| Compound | Space group | Case | Method | Remark | Result | observed |
|---|---|---|---|---|---|---|
| BiSn3Pt4Ba2 | No. 115 | - | r2SCAN meta-GGA | - | volumetric mass density 10.83 g cm⁻³; mean nearest-neighbour (NN) spacing 2.888 angstrom; unit-cell parameter a 4.836 angstrom; c-axis length 10.62 angstrom; mean first-shell distance at the Pt site 2.744 angstrom | - |
| InGaAlN3 | I4mm | - | PET-MAD-S 1.6 (machine-learned potential) | - | elastic modulus C44 106.8 GPa; ν (Hill average) 0.272; isotropic aggregate V_P 7.149 km s⁻¹; speed of sound (shear waves, polycrystal) 4.001 km s⁻¹; θ_D from elastic constants 598.5 K | - |
| R-Nb2O5 | - | +1.5% (100) biaxial strain | HSE06 hybrid DFT | - | volume per atom 14.2 Å³ per atom | unstrained Nb2O5 (C2/m): volume = 14.64 Å³/atom (diffraction) |
| ordered TaPdGe0.5Si0.5 | No. 26 | - | AM05 | doubtful: it includes the strain energy of another functional's geometry | heat of formation -0.58 eV/atom | - |
| Sr4Pb3O10 | I4/mmm | - | SevenNet-0 (machine-learned potential) | - | heat of formation -1.80 eV/atom | - |
| WNb6TaC4 | No. 156 | +0.5% (0001) biaxial strain | r²SCAN-L | - | electronic DOS in a window of about ±0.4 eV centered on the Fermi energy 0.422 states/eV per atom | - |
| TaWC2 | Imm2 | - | HSE06 hybrid DFT | - | heat of formation -0.20 eV/atom | - |
| Al4Fe3Ru | No. 123 | - | r2SCAN meta-GGA | doubtful: it relaxed to a cell whose proportions differ from the given one's by over 8% | heat of formation -0.33 eV/atom | - |
| Mg2CaGe2 | No. 139 | - | LDA+U+SOC | - | electronic DOS in a window of about ±0.2 eV centered on the Fermi energy 0.367 states/eV per atom | - |
| MgHf2C | No. 63 | - | r2SCAN meta-GGA | - | heat of formation -0.58 eV/atom | - |
| Ge4SSe2Te | R3m | - | PBE0 | - | computed E_g (direct) 1.507 eV | - |
| ordered In0.4Ga0.6As | No. 44 | +3% (001) biaxial strain | WC | - | volume per atom 26.1 Å³ per atom | - |
| PtRhSr2Si2 | No. 115 | fixed Sr2RhCoSi2 cell | HSE06 hybrid DFT | - | electronic DOS in a window of about ±0.2 eV centered on the Fermi energy 0.259 states/eV per atom | - |
| Al3Rh2 | No. 164 | - | r2SCAN meta-GGA | - | volumetric mass density 6.241 g cm⁻³; mean nearest-neighbour (NN) spacing 2.498 angstrom; unit-cell parameter a 4.159 angstrom; c-axis length 5.094 angstrom; minimum distance from Rh to any other atom 2.490 angstrom | - |
| Pb2CdS2Se | Immm | - | HSE06 hybrid DFT | - | computed band-gap energy 1.00 eV | - |
| Ti2N2S | No. 36 | under uniaxial strain of -2% in the [001] direction | HISS | - | computed band-gap energy 2.49 eV | - |
| beta-Mg2SiO4 | - | +1.2% (001) biaxial strain | M06-2X | - | computed band-gap energy 9.79 eV | unstrained Mg2SiO4 (forsterite, Pnma): band gap = 7.8 eV |
| AuMgF5 | No. 2 | - | AM05 | - | volume per atom 13.6 Å³ per atom | - |
| PdNiSi | No. 129 | - | r2SCAN meta-GGA | - | computed band-gap energy 0.00 eV | - |
| PbSn3O8 | No. 6 | - | GGA-PBEsol | - | volume per atom 12.0 Å³ per atom | - |
| AuS2Br | C2221 | - | DFT-LDA | doubtful: it relaxed to a cell whose proportions differ from the given one's by over 8% | lowest optical phonon frequency at Γ (imaginary shown as negative) 25.91 cm-1 | - |
| CoPt2W | No. 63 | - | GGA-PBEsol | - | magnetic moment per atom 0.10 μB/atom | - |
| Mo4CoRh | F-43m | on the lattice of Cr4CoRh | HSE06 hybrid DFT | - | electronic DOS in a window of about ±0.2 eV centered on the Fermi energy 0.454 states/eV per atom | - |
| AlGaSe3 | No. 36 | +2.4% (010) biaxial strain | PBEsol+D3(BJ) | - | computed band-gap energy 1.41 eV | - |